Calculated properties

- AgHgGa₃Sb₄ (space group #215): r²SCAN+rVV10 energy of formation 0.04 eV/atom
- SrCaMoO5 (space group P212121): DFT-r2SCAN energy of formation -2.87 eV/atom
- Hf₃V₈Cr (space group #156): DFT-r2SCAN bulk modulus 112 GPa
- MoMn (space group #227), (111) slab: DFT-r2SCAN surface energy 2.78 J/m2
- Sr₈Ti₅Re₃O₂₄ (space group #221): r²SCAN+U density 6.41 g/cm³, energy above competing phases 17 meV/atom, states at Fermi level 0.06 per eV per atom
- InGeSb (space group Pmn21): r²SCAN+rVV10 shear modulus 28 GPa, Young's modulus 70 GPa
- Cs₄LiInSn₃ (space group #9): DFT-r2SCAN density 4.19 g/cm³, energy above competing phases -14 meV/atom, cohesive energy 2.20 eV/atom
- PbI₂ (space group #225): DFT-r2SCAN energy of formation -0.64 eV/atom; vs lab value: PbI2 (P-3m1): formation enthalpy -175.5 kJ/mol (standard enthalpy quoted from a thermochemical table)